According to MS1, TaMnNi5Rh in Pmmm (+1.6% uniaxial strain along [010], other dimensions held) has a net spin moment of 0.74 Bohr magnetons per atom.
According to DFT-PBEsol, monoclinic strontium calcium nickel fluoride (SrCaNi4F12) in C2/m (biaxially strained by +2% in the (001) plane, cell otherwise fixed) has a net spin moment of 0.44 Bohr magnetons per atom.
According to DFT-PBEsol, NdNi4Si in Cmmm has a net spin moment of 0.51 Bohr magnetons per atom.
According to vdW-DF, YCrO3 in Pnma (+0.8% uniaxial strain along [100]) (remark: not the ground state) has a net spin moment of 0.60 Bohr magnetons per atom.
At the BLYP level, NaCrF6 in Fm-3m (on the lattice of NaMoF6) shows a net spin moment of 0.12 Bohr magnetons per atom.
According to optB86b-vdW, Zr2FeIn3 in P63/mmc (on the lattice of Zr2FeAl3) has a net spin moment of 0.14 Bohr magnetons per atom.
At the MS-PBEl level, VSn2Se6 in C2/m (+3% uniaxial strain along [010], other dimensions held) shows a net spin moment of 0.13 Bohr magnetons per atom.
According to PBEsol+SOC, cubic Zr-Ir-Co compound ZrIrCo4 in F-43m has a net spin moment of 0.98 Bohr magnetons per atom.
At the DFT-PBEsol level, rhombohedral barium nickel oxide (Ba3NiO4) in R-3c shows a net spin moment of 0.25 Bohr magnetons per atom.
According to DFT-r2SCAN, Ti3Cr2C2N3 in R3m has a net spin moment of 0.47 Bohr magnetons per atom.
At the r²SCAN+D3(BJ) level, VBr2I in Ama2 (spins parallel) shows a net spin moment of 0.50 Bohr magnetons per atom.
At the DFT-HSE06 level, orthorhombic Fe-Pt-In compound Fe3Pt4In in Pmmm shows a net spin moment of 1.36 Bohr magnetons per atom.
According to DFT-r2SCAN, tetragonal Pt-Ni compound Pt3Ni5 in I-4m2 has a net spin moment of 0.65 Bohr magnetons per atom.
At the DFT-r2SCAN level, MnNi3Pd in I4mm shows a net spin moment of 1.27 Bohr magnetons per atom.
At the EV93 level, rhombohedral GdCuSTe in R-3m shows a net spin moment of 1.75 Bohr magnetons per atom.
According to WC, rhombohedral lanthanum iron telluride (La2FeTe) in R-3m (in the unit cell of La2GaTe) has a net spin moment of 0.34 Bohr magnetons per atom.
According to DFT-PBEsol, tetragonal Er-Ti-Ga compound ErTi2Ga4 in I4/mmm (+1% isotropic strain within the (001) plane) has a net spin moment of 0.37 Bohr magnetons per atom. As measured, unstrained ErTi2Ga4 (I4/mmm) has a saturation moment per atom of 1.286 μB (magnetisation).
At the vdW-DF level, tetragonal Ru-Co-Cu-Al compound RuCoCuAl in P4mm (+4.5% shear deformation between [001] and [110]) shows a net spin moment of 0.34 Bohr magnetons per atom.
At the HSEsol level, orthorhombic manganese arsenide in Pnma (in the unit cell of MnP) shows a net spin moment of 1.00 Bohr magnetons per atom. Measurements on unstrained MnAs (phase not stated) find a saturation moment per atom of 1.7 μB (saturation moment at 0 K).
According to DFT-HSE06, rhombohedral gadolinium copper aluminum germanide (GdCuAl4Ge2) in R-3m has a net spin moment of 0.88 Bohr magnetons per atom.
At the HISS level, orthorhombic Ta-Ir-Rh-Co compound Ta4IrRhCo2 in Amm2 (in the unit cell of Zr4IrRhCo2) shows a net spin moment of 0.51 Bohr magnetons per atom.
At the DFT-PBEsol level, cubic iron germanide (Fe13Ge3) in Pm-3m (+1.5% axial strain along [110] at fixed cross-section) shows a net spin moment of 1.58 Bohr magnetons per atom.
At the OFR2 level, tetragonal Fe-Pt-Pd-Mn compound FePtPdMn in I-4m2 shows a net spin moment of 0.14 Bohr magnetons per atom.
At the SOGGA11 level, tetragonal LaCrCl2F4 in I4/mmm (+1% isotropic strain within the (001) plane) shows a net spin moment of 0.38 Bohr magnetons per atom.
According to DD-RSH-CAM, rhombohedral calcium lanthanum manganese oxide (CaLa2MnO6) in R-3 has a net spin moment of 0.30 Bohr magnetons per atom.
At the r²SCAN+rVV10 level, tetragonal Ti-Mn-Ir-Ru compound TiMnIrRu in P42/mmc shows a net spin moment of 1.01 Bohr magnetons per atom.
According to MS0, HfFe2In in P4/mmm (on the lattice of TiFe2In) has a net spin moment of 0.81 Bohr magnetons per atom.
According to DFT-r2SCAN, Hf2TiVO8 in Immm has a net spin moment of 0.08 Bohr magnetons per atom.
At the DFT-r2SCAN level, monoclinic silver rhenium fluoride (Ag3ReF7) in Cm shows a net spin moment of 0.27 Bohr magnetons per atom.
According to DFT-HSE06, orthorhombic lanthanum ferrite in Imma (-0.8% isotropic strain within the (001) plane) has a net spin moment of 1.00 Bohr magnetons per atom. When unstrained LaFeO3 (orthorhombic perovskite, Pnma) is measured, the saturation moment per atom is 0.0088 μB (single crystal, in a saturating field, weak ferromagnetic moment of canted antiferromagnet, bulk).
According to DFT-PBEsol, monoclinic Nb-Cr-Mn-Ni compound Nb2CrMn3Ni6 in C2/m (remark: doubtful) has a net spin moment of 0.36 Bohr magnetons per atom.
According to AM05, rhombohedral iron tin germanide (Fe3SnGe) in R-3m (FM configuration) has a net spin moment of 1.14 Bohr magnetons per atom.